Simulation summary

Within DFT-PBEsol, GeSb2SeTe3 (space group Imm2) is found to have a lattice parameter a of 5.900 Å, a cell parameter along the b axis of 5.964 Å, a c of 11.95 Å, a mass per unit volume of 6.145 g cm⁻³ and a mean distance to the closest neighbouring atom of 2.784 Å.
SnSiC₂ (space group R3m, no. 160) was studied in DFT-PBEsol, where its C13 equals 65.38 GPa, its C33 equals 401.7 GPa and its C44 equals 99.52 GPa.
Within PBE+U, RbCdFeF₆ (space group Imma, no. 74) is found to have a formation energy from the elements of -2.73 eV atom⁻¹.
InN (space group P6̄m2, no. 187) (initially WC-type) was studied in DFT (LDA), where its formation energy from the elements equals 0.37 eV atom⁻¹. Experiment gives InN (wurtzite, P63mc) a formation enthalpy of -21 kJ/mol (298 K).
Within PET-MAD-S 1.6 (machine-learned potential), CsCl-type RuAl (remark: without LO-TO splitting) is found to have a maximum zone-center phonon frequency (no LO-TO splitting) of 320 1/cm.
Within PET-MAD-S 1.6 (machine-learned potential), In₂CS (space group R3̄m, no. 166) is found to have a bulk modulus B0 of 105 GPa.
Within WC, chalcopyrite-type ZnSnP₂ is found to have a theoretical minimum direct energy gap of 0.782 eV. In experiments on it, the band gap is 1.45 eV (chalcopyrite, 300 K, direct, undoped).
SnGeInSb₃Te₈ (space group Pm, no. 6) was studied in PET-OMat-S (machine-learned potential) (remark: without LO-TO splitting), where its maximum zone-center phonon frequency (no LO-TO splitting) equals 150 1/cm.
Within DFT-PBE, C15 YIr2 (space group Fd-3m) (+1% biaxial strain in the (001) plane, other dimensions held) is found to have a density of states N(E) averaged over approximately EF ± 0.2 eV of 0.618 states/eV per atom.
Ta₂O₅ (space group Pmmn, no. 59) ((100) plane strained biaxially by +0.75%) was studied in DFT-PBE, where its lattice parameter a equals 3.847 Å, its cell parameter along the b axis equals 13.22 Å, its c equals 3.934 Å, its mass per unit volume equals 7.331 g cm⁻³, its mean distance to the closest neighbouring atom equals 1.914 Å and its shortest O–X distance (X in the first shell) equals 1.868 Å. As measured, unstrained Ta2O5 (phase not stated) has a density of 8.2 g/cm³ (given as specific gravity).
Rb₄K₂Fe₂O₅ (space group C2/m, no. 12) was studied in DFT-r2SCAN, where its magnetic moment equals 0.00 Bohr magnetons per atom.
An ultrathin sheet of GaSe (biaxial in-plane strain ε = -1.2%) was studied in HSE06@PBE, where its ionization energy equals 6.36 eV.
Cd₂SSe (space group Cm, no. 8) was studied in DFT-PBEsol, where its formation energy from the elements equals -0.60 eV atom⁻¹.
cubic PbHfO₃ was studied in DFT-PBE (remark: doubtful; without LO-TO splitting), where its maximum zone-center phonon frequency (no LO-TO splitting) equals 560 1/cm.
Within DFT-r2SCAN, RuIn₃ (space group P4₂/mnm, no. 136) is found to have a harmonic mean of the directional hole effective masses of 0.345 mₑ.
Within DFT-PBEsol, AlB2-type TaB₂ (space group P6/mmm, no. 191) is found to have a softest optical mode frequency at q = 0 (negative if unstable) of 411.4 1/cm.
CaCd₂S₃ (space group Cmmm, no. 65) was studied in WC, where its formation energy from the elements equals -0.85 eV atom⁻¹.
Bi₂TeSe (space group P3m1, no. 156) (-3% uniaxial strain parallel to [11̄00]) was studied in PBE+D3(BJ), where its mean ε_trans equals 1.093 %.
Fe₆CdSb₄ (space group P6̄m2, no. 187) was studied in DFT-PBE, where its formation energy from the elements equals 0.26 eV atom⁻¹.
TaNbC₂ (space group P6̄m2, no. 187) (5 GPa) was studied in DFT-PBE, where its lattice parameter a equals 3.678 Å, its c equals 4.406 Å, its mass per unit volume equals 9.581 g cm⁻³, its mean distance to the closest neighbouring atom equals 2.124 Å, its shortest C–X distance (X in the first shell) equals 2.124 Å and its first-shell C bond distance (max.) equals 2.203 Å.
S (space group P3₂21, no. 154) was studied in DFT-PBE (remark: without LO-TO splitting), where its maximum zone-center phonon frequency (no LO-TO splitting) equals 486 1/cm. In the lab, S (Fddd) shows a highest zone-centre phonon of 477 cm⁻¹ (the highest of the modes with A_g symmetry, below 20 K, by vibrational spectroscopy).
Within DFT-PBE, Fe₆ZnSn (space group P2/m, no. 10) is found to have a magnetic moment of 1.85 Bohr magnetons per atom.
Within HSE06@PBE, PbSrZr2O6 (space group Amm2) (on the lattice of BaSrZr2O6) is found to have a theoretical Eg of 4.92 eV.
In3Al3N5P (space group P3m1) (+1.5% biaxial strain in the (0001) plane) was studied in r2SCAN0, where its theoretical minimum direct energy gap equals 0.800 eV.